crystal & symmetry & system & theory & remark & result & expt. \\
\hline
rhombohedral F₆GeK₂Mn(101̄0) & R3̄, No. 148 & 7.0 Å thin film & PBEsol & - & magnetization M 0.50 μB/atom & - \\
L12 Ir₃Ti(111) & Pm3̄m, No. 221 & 11.1 Å thin film & r²SCAN+rVV10 & - & specific surface energy 3.13 J/m^2 & - \\
tetragonal intermetallic CoNi₃CuAl₅ & P4mm, No. 99 & neutral Ni-on-Cu antisite, 40 atoms per supercell & r²SCAN+rVV10 & - & DOS near E_F (about ±0.4 eV) 0.368 states/eV per atom; spin polarisation of the electronic states near the Fermi level 1.72 %; M_tot per cell 2.78 μB; largest local spin magnetic moment μ_spin 0.794 μB & - \\
tetragonal intermetallic Ta₃Mo₂Fe & P4/mmm, No. 123 & - & PBEsol & - & lattice constant a 3.155 angstrom; lattice constant c 9.379 angstrom; ρ_calc 14.06 g/cm^3; mean nearest-neighbor separation 2.712 angstrom; min. internuclear distance 2.682 angstrom & - \\
Cu3Si2 & R-3m & (10-11) surface, 6.9 Å film & vdW-DF-C09 & - & computed band gap 0.00 eV & - \\
B20 RuGe & P213 & Sn substituting for Ru, 1 in 16 & SCAN+rVV10 & doubtful: it includes the strain energy of another functional's geometry & ΔE_sub 2.78 eV & - \\
Pb2GeBr6 & P-31m & - & HSE03 & - & computed band gap 2.78 eV & - \\
Ag2Cu7 & Immm & (001) surface, 12.5 Å film & r²SCAN+D4 & - & work function 4.21 eV & - \\
trigonal IrAl₆Si₂ (iridium aluminum silicide) & P31m, No. 157 & Pt substitutional on Ir, on 1 of 6 sublattice sites & PBEsol & - & ΔE_sub -0.05 eV & - \\
wurtzite-derived Mg₂N₃P & - & Sb substitutional on Mg, 12.5% Sb doping & HSE06 & - & computed width of the largest electronic gap close to E_F 1.398 eV; computed energy separation between the highest filled and lowest empty states 1.398 eV; M_tot per cell 1 μB; largest local spin magnetic moment μ_spin 0.173 μB & undoped Mg2N3P (Cmc21): optical gap 5.0 eV (at an unstated temperature, by diffuse reflectance spectroscopy) \\
monoclinic Ca₂CrNbO₆ (calcium chromium niobium oxide) & P2₁/c, No. 14 & (010)-oriented surface, 11.0 Å thin film & HSE06 & not the ground state & largest local spin magnetic moment μ_spin 2.557 μB & - \\
TiAgZnIn & P4mm & - & PBEsol & - & elastic stiffness c13 91.59 GPa; elastic stiffness c33 139.6 GPa; elastic stiffness c44 60.06 GPa; Poisson's ratio from the Hill-averaged bulk and shear moduli 0.322; longitudinal acoustic velocity (polycrystalline average) 4.496 km s⁻¹; speed of sound (shear waves, polycrystal) 2.303 km s⁻¹ & - \\